* V$_{5}$Cr in P4/mmm, No. 123: r2SCAN+rVV10 calculated band gap 0.00 eV
* Ba$_{2}$AuAs in Fm$\bar{3}$m, No. 225: AM05 volume 31.0 Å³/atom
* MnB$_{2}$ in Cmmm, No. 65: vdW-DF-C09 (remark: not the ground state) density of states within about 0.4 eV of the Fermi level 0.453 states/eV per atom, spin polarisation near the Fermi level 3.14 %, largest spin moment on one atom 1.956 μB; vs experiment: MnB2 (P6/mmm): ordered moment = 2.6 μB (powder, for Mn, neutron diffraction)
* CeFeGe$_{3}$ in I4mm, No. 107, +1% uniaxial strain parallel to [001]: CHGNet 0.3.0 (machine-learned potential) energy relative to the unstrained cell 0.246 meV/atom, uniaxial stress, positive in tension 0.474 GPa
* B$_{5}$PAs$_{2}$Sb$_{2}$ in Imm2, No. 44: PET-OMat-S (machine-learned potential) volume 15.2 Å³/atom
* Sc$_{2}$PtPd in Fm$\bar{3}$m, No. 225: PBEsol volume 17.3 Å³/atom
* ZrNb2Pd3Zn6 in Imm2: HISS density of states within about 0.4 eV of the Fermi level 0.262 states/eV per atom
* PNO in I2$_{1}$2$_{1}$2$_{1}$, No. 24: DD-r2SCANH calculated band gap 8.51 eV
* Ti$_{2}$Cr$_{3}$Mo in R$\bar{3}$m, No. 166: HSE06 density of states within about 0.4 eV of the Fermi level 0.428 states/eV per atom, shear modulus (Hill average) 73.55 GPa, Young's modulus (Hill average) 198.6 GPa, highest zone-centre vibration of the computed cell 399.4 cm⁻¹, energy of mixing from TiCr2 and TiMo2 in the Fd-3m structure 28.09 meV/atom, Poisson's ratio (Hill average) 0.350
* HfAuAg$_{2}$ in I4/mmm, No. 139: LDA density of states within about 0.2 eV of the Fermi level 0.527 states/eV per atom, mean Fermi velocity 4.715 10⁵ m/s
* In$_{3}$AlSbAs$_{3}$ in Pm, No. 6: PBEsol longitudinal speed of sound in a polycrystal 4.147 km/s, transverse speed of sound in a polycrystal 2.261 km/s, elastic Debye temperature 246.6 K
* Zn$_{4}$CuSi in P4/mmm, No. 123: HSE06 calculated band gap 0.00 eV
* Rb$_{2}$HfF$_{6}$ in Fm$\bar{3}$m, No. 225: HSE06 (remark: doubtful: two programs disagree under PBEsol) mean distance from the F site to its first shell of neighbours 1.986 Å
* Mg$_{3}$ZnSe$_{4}$ in I$\bar{4}$2m, No. 121: SevenNet-0 (machine-learned potential) lowest optical phonon at the zone centre (negative if imaginary) 79.20 cm⁻¹
* MnAlIn in Imma, No. 74: r2SCAN (remark: not the ground state) density of states within about 0.4 eV of the Fermi level 0.500 states/eV per atom, spin polarisation near the Fermi level -19.77 %, highest zone-centre vibration of the computed cell 301.0 cm⁻¹, largest spin moment on one atom 3.315 μB, energy of mixing from MnAl2 and MnIn2 in the P4/mmm structure 83.97 meV/atom
* In5SnSb3Te in P1, -1.2% uniaxial strain along [010]: HSE06 calculated smallest direct gap 0.254 eV
* Al$_{3}$BP$_{3}$As in Pmm2, No. 25, biaxial ε$_{∥}$ = -1.5%, (001) plane: r2SCAN longest distance from As to its first shell of neighbours 2.386 Å, strain normal to the (001) plane 1.165 %
* Cu$_{2}$ZrTe$_{3}$ in C2/m, No. 12: PBEsol volume 24.0 Å³/atom
* HfNb$_{5}$ in C2/m, No. 12, at the lattice parameters of TiNb$_{5}$: r2SCAN lowest optical phonon at the zone centre (negative if imaginary) 95.67 cm⁻¹
* Ag2In in C2/m, on the lattice of Mg2In: LDA (remark: doubtful) mean Fermi velocity 11.12 10⁵ m/s
* ZnAl$_{2}$O$_{4}$ spinel in Fd$\bar{3}$m, No. 227: rigid-ion Morse (force field) lowest optical phonon at the zone centre (negative if imaginary) 192.4 cm⁻¹
* In6NP4As in P3m1: PET-OMat-S (machine-learned potential) lowest optical phonon at the zone centre (negative if imaginary) 30.49 cm⁻¹
* Si$_{5}$C in Imm2, No. 44, at p = 4.5 GPa: r2SCAN volume 15.8 Å³/atom
* HfVC in Pmn21: optB86b-vdW formation energy -0.53 eV/atom